First-principles data

Formula & Symmetry & Case & Method & Remark & Result & lab value \\
\hline
ordered Hf0.5Zr0.5MoSi & #26 & (001) plane strained biaxially by +0.8% & DFT-LDA & - & mean density of states in a window of roughly ±0.4 eV centred on EF 0.489 states/eV per atom & - \\
lithium hafnium molybdenum oxide Li2HfMoO6 & #146 & - & PET-OMat-S (machine-learned potential) & without LO-TO splitting & highest phonon wavenumber at q = 0 (without LO–TO splitting) 830 1/cm & - \\
indium oxide In2O3 & #12 & -0.5% axial strain in the [001] direction & DFT (PBEsol) & - & lattice parameter along the a axis 12.15 angstrom; b-axis lattice constant 3.319 angstrom; lattice parameter c 6.830 angstrom; density 6.979 g/cm^3; average nearest-neighbor distance 2.088 angstrom; distance from indium to the closest atom in its first coordination shell 2.064 angstrom & unstrained In2O3 (D5_3, Ia-3): density 7.179 g/cm³ \\
zirconium tantalum germanide ZrTaGe2 & #25 & at 2.5 GPa & MS2 & - & mean density of states in a window of roughly ±0.2 eV centred on EF 0.445 states/eV per atom & - \\
scandium indium sulfide ScInS3 & - & nanosheet, with the lattice vectors of ScInSe3 & MACE-MPA-0 (machine-learned potential) & without LO-TO splitting & highest phonon wavenumber at q = 0 (without LO–TO splitting) 395 1/cm & - \\
iron nickel sulfide FeNiS4 & #10 & -1% axial strain in the [100] direction & MACE-MPA-0 (machine-learned potential) & - & mean atomic volume 14.0 Å³/atom & - \\
potassium lanthanum titanium oxide KLaTi2O6 & #38 & -1% axial strain in the [001] direction & DFT (PBE) & - & energy difference ΔE with respect to the unstrained lattice 0.750 meV per atom; uniaxial stress σ (positive in tension) -1.759 GPa & - \\
PbGeCSi & #160 & at 4 GPa & DFT (PBEsol) & - & volumetric change -3.988 % & - \\
Al3AsSb2 & Cc & - & PET-OMat-S (machine-learned potential) & - & longitudinal wave velocity of the polycrystalline aggregate 4.908 km/s; vt (polycrystal) 2.824 km/s; Debye characteristic temperature from elastic data 308.2 K & - \\
ordered RuGe0.25Si0.75 & #146 & -1.2% axial strain in the [0001] direction & r2SCAN meta-GGA & - & average strain perpendicular to the loading direction 0.286 % & - \\
RuRh2CoAl4 & P4mm & -1.5% biaxial strain in the (001) plane & DFT (PBEsol) & - & strain perpendicular to the (001) plane 1.172 % & - \\
potassium chromium fluoride K3CrF7 & #127 & FM ordering & r2SCAN meta-GGA & - & largest on-site spin moment 1.637 μ_B & - \\
zirconium telluride ZrTe2 & - & nanosheet, with the lattice vectors of TiTe2 & r2SCAN meta-GGA & without LO-TO splitting & highest phonon wavenumber at q = 0 (without LO–TO splitting) 234 1/cm & - \\
AgCoMnF6 & P321 & - & PBE+U & - & formation energy from the elements -2.23 eV atom⁻¹ & - \\
ordered Ta0.25Nb0.75As0.5Sb0.5 & #8 & - & PET-OMat-S (machine-learned potential) & - & mean atomic volume 19.6 Å³/atom & - \\
Hf2Ni2Al & P4/mbm & -0.8% biaxial strain in the (001) plane & DFT (PBE) & - & strain perpendicular to the (001) plane 1.079 % & - \\
ScInAlN3 & Imm2 & +1.6% uniaxial strain along [001] & AM05 & - & mh* (harmonic average over directions) 0.492 m_e & - \\
Hg5Sn intermetallic & #155 & +3% axial strain in the [0001] direction & DFT (PBE) & - & mean density of states in a window of roughly ±0.2 eV centred on EF 0.349 states/eV per atom & - \\
SiC3 & P-4m2 & +4.5% biaxial strain in the (001) plane & DFT-LDA & - & mean atomic volume 8.4 Å³/atom & - \\
Ge3N4 & P31c & - & PET-OMat-S (machine-learned potential) & - & frequency of the lowest Γ-point optical mode (negative values denote imaginary frequencies) 108.8 1/cm & - \\
GeHf2N4 & P21/m & - & HSE06 hybrid DFT & - & computed band gap 2.72 eV & - \\
ordered In0.75Ga0.25Se0.75S0.25 & #156 & - & PET-OMat-S+D3(BJ) (machine-learned potential) & - & frequency of the lowest Γ-point optical mode (negative values denote imaginary frequencies) 18.56 1/cm & - \\
CdCl2 & R-3m & - & PET-OMat-S+D3(BJ) (machine-learned potential) & - & mean atomic volume 25.2 Å³/atom & volume 24.94 Å³/atom (diffraction) \\
nickel oxide NiO & #166 & (11-20) plane strained biaxially by -2.4% & rigid-ion Morse (force field) & - & mean atomic volume 8.9 Å³/atom & unstrained NiO (Fm-3m): volume 9.08 Å³/atom (diffraction) \\
cadmium sulfide CdS & #152 & - & DFT (PBEsol) & without LO-TO splitting & highest phonon wavenumber at q = 0 (without LO–TO splitting) 294 1/cm & CdS (F-43m): highest zone-centre phonon 246 cm⁻¹ (film, 4.1 nm, 100 K, in situ resonant Raman) \\
lithium bismuth niobium selenide Li2BiNbSe6 & #83 & - & DFT (PBEsol) & - & density 5.173 g/cm^3; average nearest-neighbor distance 2.655 angstrom; lattice parameter along the a axis 6.902 angstrom; lattice parameter c 5.321 angstrom; ⟨d⟩ from the Bi site to its 6 NNs 2.810 angstrom & - \\
TiTaRu2 & P4/mmm & at 2 GPa & MACE-MPA-0 (machine-learned potential) & - & frequency of the lowest Γ-point optical mode (negative values denote imaginary frequencies) 103.0 1/cm & - \\
Ga4As3N & P-43m & - & DFT (PBEsol) & - & lattice parameter along the a axis 5.369 angstrom; density 5.554 g/cm^3; average nearest-neighbor distance 2.199 angstrom & - \\
ordered In0.25Ga0.25Al0.5As0.25P0.5Sb0.25 & #6 & +1.5% shear, axes [001] and [010] & HSE06@PBE & - & computed band gap 0.94 eV & - \\
SnCsI2Br perovskite & #123 & -1% axial strain in the [100] direction & PET-OMat-S (machine-learned potential) & - & mean atomic volume 46.6 Å³/atom & - \\
lead zirconium selenide PbZrSe3 & #160 & - & rev-vdW-DF2 & - & formation energy from the elements -0.95 eV atom⁻¹ & - \\
potassium lanthanum zirconium oxide KLaZr2O6 & #38 & - & r2SCAN meta-GGA & doubtful & me* 0.81 m_e & - \\